1. LiSr2ReO6 (I4/m), gap: HSE06, wavelength: 267, period: 108, width: 32, height: 161: Meep, on r2SCAN with the gap of HSE06 extinction ratio of the wire-grid polariser at a wavelength of 267 nm 32.1 dB, TM transmittance of the wire-grid polarizer at 267 nm 46 %
2. zinc tin phosphide (ZnSnP2) (I-42d), temperature: 300: Boltzmann equation in PET-MAD, on a structure that the potential relaxed and DFT didn't average lattice thermal conductivity at 300 K from the Boltzmann transport equation with a machine-learned potential 35.23 W m-1 K-1, κph at 300 K along the most thermally conductive direction, from the BTE using a machine learning potential (MLP) 35.38 W m-1 K-1, lowest principal lattice thermal conductivity (LTC) at 300 K from a phonon BTE calculation with a machine learning potential (MLP) 34.93 W m-1 K-1, highest-to-lowest directional ratio of lattice thermal conductivity κl at 300 K obtained by solving the BTE with a machine learning potential (MLP) 1.01, MLIP-BTE average κ_lat at 300 K with no isotope scattering 40.35 W m-1 K-1, mean frequency-normalised phonon linewidth at 300 K from MLIP-based Boltzmann transport 0.43 % [expt.: thermal conductivity = 4.2 W/(m K) (polycrystal, 300 K, flash thermal diffusivity)]
3. Al3CrO6 (R3), temperature: 300, grain: 20: Boltzmann equation in r2SCAN+U mean relative phonon linewidth at 300 K (BTE, r2SCAN+U) 0.71 %, coherence fraction κC/κL at 300 K (r2SCAN+U, BTE) 1.24 %
4. Ag2CdSiTe4 (I-4): r2SCAN+rVV10 LTC in the direction of easiest heat flow at 300 K from the phonon Boltzmann equation at the r2SCAN level 0.77 W m-1 K-1
5. As4In2SiZn (I-42m): r2SCAN calculated energy gap 0.75 eV
6. AlFeO3 (R-3), temperature: 300: Boltzmann equation in PET-OMat, on a structure that the potential relaxed and DFT didn't average lattice thermal conductivity at 300 K from the Boltzmann transport equation with a machine-learned potential 14.47 W m-1 K-1, κph at 300 K along the most thermally conductive direction, from the BTE using a machine learning potential (MLP) 15.51 W m-1 K-1, lowest principal lattice thermal conductivity (LTC) at 300 K from a phonon BTE calculation with a machine learning potential (MLP) 13.96 W m-1 K-1, highest-to-lowest directional ratio of lattice thermal conductivity κl at 300 K obtained by solving the BTE with a machine learning potential (MLP) 1.11, MLIP-BTE average κ_lat at 300 K with no isotope scattering 14.51 W m-1 K-1, mean frequency-normalised phonon linewidth at 300 K from MLIP-based Boltzmann transport 1.32 %
7. orthorhombic dicobalt phosphide: r2SCAN heat of formation -0.41 eV per atom [expt.: formation enthalpy = -45 kcal/mol, or -0.65 eV/atom (298 K)]
8. AlB2CoO6 (R32): r2SCAN heat of formation -2.42 eV per atom